First-principles data

Crystal  Symmetry  Functional  Remark  V/N [Å³ per atom]  experiment
ordered Cd$_{0.5}$Hg$_{0.5}$Te  P$\bar{4}$m2  DFT (r2SCAN)  -  35.4  -
NiCo$_2$Si$_6$  Immm  SevenNet-l3i5 (machine-learned potential)  -  12.9  -
thortveitite-type magnesium pyroarsenate  -  MACE-MPA-0+D3(BJ) (machine-learned potential)  -  12.1  volume 11.77 Å³/atom (diffraction)
InZr$_2$C MAX phase  -  DFT (PBEsol)  -  17.9  -
trigonal Sn3SSeTe  P3m1, trigonal  DFT (PBEsol)  -  26.6  -
iron palladium (FePd)  R$\bar{3}$m  SevenNet-0 (machine-learned potential)  -  13.8  -
NiPd$_2$Co  Pmm2  SevenNet-l3i5 (machine-learned potential)  -  13.3  -
L10 NiFe  P4/mmm  PET-OMat-S (machine-learned potential)  -  11.2  volume 11.49 Å³/atom (diffraction)
ordered Fe$_3$NiAs$_{1.5}$P$_{0.5}$  Pm  DFT (PBEsol)  -  11.6  -
Ba$_2$S$_3$  I4$_1$md  DFT (r2SCAN)  -  29.1  -
ilmenite-type magnesium metagermanate  -  DFT (PBE)  -  10.1  volume 9.67 Å³/atom (diffraction)
MgS  P63mc  DFT (PBE)  -  23.1  MgS (Fm-3m): volume 17.61 Å³/atom (diffraction)
LiSiNO  Pca21  CHGNet 0.3.0 (machine-learned potential)  -  10.0  -
Hg5SSe2Te2  R3m  Stillinger-Weber (force field)  -  29.6  -
TaTiC$_2$  R$\bar{3}$m  DFT (PBEsol)  -  10.5  -
TaNbW2Se7Te  Cm  DFT-LDA  -  20.6  -
spinel manganese ferrite  -  DFT (PBE)  not the ground state; doubtful  10.7  volume 10.96 Å³/atom (diffraction)
ordered In$_{0.5}$Ga$_{0.5}$N  Pm  GFN1-xTB (tight binding)  -  14.9  -
Li$_2$PtH$_2$  I4/mmm  DFT (PBE)  -  10.0  -
AgAuPt$_2$  C2/m  PET-OMAD-S (machine-learned potential)  -  15.8  -
MoNbSe$_4$  Pmma  PBE+D3(BJ)  -  20.3  -
C  Fmmm  vdW-DF2  -  9.2  volume 8.74 Å³/atom (diffraction)
AuMg  R$\bar{3}$m  MACE-MPA-0 (machine-learned potential)  -  18.0  AuMg (Pm-3m): volume 17.48 Å³/atom (diffraction)
BiPd$_2$SrP  I4mm  DFT (r2SCAN)  -  21.9  -
Bi$_3$Sr$_2$K$_5$  I4/mmm  vdW-DF  -  45.9  -
Ga2Al3P4As  R3m  DFT (PBEsol)  -  20.8  -
Sn$_2$Mo  P6$_2$22  DFT-LDA  -  18.7  -
tantalum nickel sulfide (Ta$_2$NiS$_5$)  Cmcm  PBE+D3(BJ)  -  18.9  -
Hf$_4$CN$_3$  Pm$\bar{3}$m  DFT (PBE)  -  12.0  -
B$_4$PN$_3$  Cm  GFN1-xTB (tight binding)  -  7.4  -
Bi$_4$AsTeSe$_3$Br  Cm  PBEsol+D3(BJ)  -  28.5  -
AlGa$_2$PAs$_2$  I$\bar{4}$m2  PET-OMAD-S (machine-learned potential)  -  21.9  -